Within PET-MAD-S 1.6 (machine-learned potential), GaB3P4 [P-43m, #215] is found to have a formation energy of -0.3 eV per atom.

Within r2SCAN, caesium bromide [Fm-3m, #225] (cell parameters taken from CsCl) is found to have a calculated smallest direct gap of 5.259 eV. When unstrained CsBr (CsCl type, Pm-3m) is measured, the band gap is 7.3 eV (mostly low-temperature values).

A freestanding sheet of germanium(II) selenide (strained +1.5% along both in-plane axes) was studied in r²SCAN+rVV10, where its calculated smallest direct gap equals 1.008 eV.

Within MEAM (force field), hexagonal close-packed calcium metal (initial space group Cmcm) is found to have a volume of 44 Å³ per atom. Measurements on Ca (Fm-3m) find a volume of 43.63 Å³/atom (299 K, diffraction).

Within MACE-MPA-0 (machine-learned potential), Ta2SrNaO6 [Cmmm, #65] is found to have a shear modulus (Hill average) of 82.67 GPa, a Young's modulus (Hill average) of 211.6 GPa, a Poisson's ratio (Hill average) of 0.280, a longitudinal speed of sound in a polycrystal of 6.102 km/s, a transverse speed of sound in a polycrystal of 3.374 km/s and an elastic Debye temperature of 476.0 K.

Within HSE03, wurtzite gallium mononitride is found to have a calculated band gap of 3.0 eV. Experimentally, GaN (P63mc) has a band gap of 3.4 eV (2H).

Within CHGNet 0.3.0 (machine-learned potential), ordered Mg0.25Zn0.75O [Pm, #6] ([001], [100] shear strain component = +2.25%) is found to have an energy relative to the unstrained cell of 0.642 meV/atom and a shear stress of 0.731 GPa.

Within PBEsol, Ga6ZnSiN8 [P-42m, #111] (remark: without LO-TO splitting) is found to have a highest zone-center phonon of 800 cm⁻¹.

CuGeSe2 [P4mm, #99] was studied in rVV10, where its volume equals 23 Å³ per atom.

Within PBE, MoNbO5 [Amm2, #38] (uniaxial [001] strain of -0.5%) is found to have a density of states within about 0.2 eV of the Fermi level of 0.297 states/eV per atom, a spin polarisation near the Fermi level of -2.95 % and a largest spin moment on one atom of 0.443 μB.

Within PBEsol, MgAgBO3 [P6_3/mmc, #194] (remark: doubtful) is found to have a hole mass (harmonic mean over directions) of 1.236 m_e.

Within PBE, zinc-blende BeS [F-43m] (-1% uniaxial strain along [001]) is found to have a lowest optical phonon at the zone centre (negative if imaginary) of 559.3 cm⁻¹, a mean electronic relative permittivity of 5.269, a long-wavelength refractive index (mean over directions) of 2.296 and a birefringence (extraordinary less ordinary index) of -0.009.

Within PBE, ordered InP0.8As0.2 [Imm2, #44] (uniaxial [010] strain of -1.5%) is found to have a lattice constant a of 4.248 Å, a lattice constant b of 20.91 Å, a lattice constant c of 6.046 Å, a density of 4.779 g/cm³, a mean distance to the nearest neighbour of 2.579 Å and a shortest distance from P to its first shell of neighbours of 2.569 Å.

A sheet of PtSe2 was studied in GFN1-xTB (tight binding) (remark: without LO-TO splitting), where its highest zone-center phonon equals 218 cm⁻¹.

Within revPBE, ordered Si0.5Ge0.25Sn0.25 [Pmm2, #25] is found to have a density of states within about 0.2 eV of the Fermi level of 0.104 states/eV per atom.

Within LAK, ordered Ta0.5Nb0.5ZrSi2 [Pmmm, #47] (remark: doubtful: it includes the strain energy of another functional's geometry) is found to have a formation energy of -0.3 eV per atom.

NbLaSr2O6 [Pmm2, #25] was studied in PBEsol, where its longest distance from O to its first shell of neighbours equals 2.359 Å.

SrCaZrTiO6 [P4/n] (+1.2% uniaxial strain along [110]) was studied in PBE, where its volume equals 13 Å³ per atom.

Within PBEsol, PdCo2RuGe2 [P-6m2] (at 10 GPa) is found to have a magnetic moment of 0.2 μB per atom.

CdB2ZrO6 [R-3, #148] was studied in HSE06@PBE, where its calculated band gap equals 5.5 eV.

B1 lithium chloride was studied in PBE, where its volume equals 17 Å³ per atom. Experiment gives it a volume of 17.00 Å³/atom (diffraction).

CuNa2LiSe2 [P-6m2, #187] ((0001) biaxial strain, ε = +0.5%) was studied in PBEsol0, where its calculated smallest direct gap equals 2.150 eV.

Within PBEsol, TaNb2TiO8 [Pm, #6] ((010) plane strained biaxially by +1.6%, remaining dimensions unchanged) is found to have a density of states within about 0.4 eV of the Fermi level of 0.497 states/eV per atom, an energy relative to the unstrained cell of 8.142 meV/atom and a mean in-plane stress, positive in tension of 7.357 GPa.

Within PBEsol, ordered Sr0.5Ca0.5RuO3 [I-42m, #121] is found to have a density of states within about 0.2 eV of the Fermi level of 0.547 states/eV per atom, a spin polarisation near the Fermi level of -30.97 % and a largest spin moment on one atom of 1.206 μB.

TiZr2WSi4 [Pm, #6] was studied in rVV10 (remark: doubtful: it includes the strain energy of another functional's geometry), where its formation energy equals -0.5 eV per atom.

Within r²SCAN+D3(BJ), GeHg2SnO5 [P3m1, #156] (at 3 gigapascals) is found to have a density of states within about 0.2 eV of the Fermi level of 0.159 states/eV per atom.

Within HSE06@PBE, α-quartz germanium(IV) oxide (at 4.5 gigapascals) is found to have a calculated band gap of 5.4 eV. Experimentally, GeO2 (hexagonal, quartz type, P3121) at ambient pressure has a band gap of 6.6 eV.

A sheet of SnGeBi4S8 was studied in PBEsol, where its electron affinity equals 5.3 eV.

Within SevenNet-0 (machine-learned potential), CdZnSi2O6 [C2/c] (remark: without LO-TO splitting) is found to have a highest zone-center phonon of 987 cm⁻¹.

Hf2GeO6 [P-3m1, #164] was studied in SevenNet-l3i5 (machine-learned potential), where its formation energy equals -2.6 eV per atom.

Within PBE, KNaO [F-43m, #216] is found to have a bulk modulus of 36 GPa.

Within PBEsol, NiCo6Ru [Pm, #6] (uniaxial [001] strain of -1.5%) is found to have a volume of 11 Å³ per atom.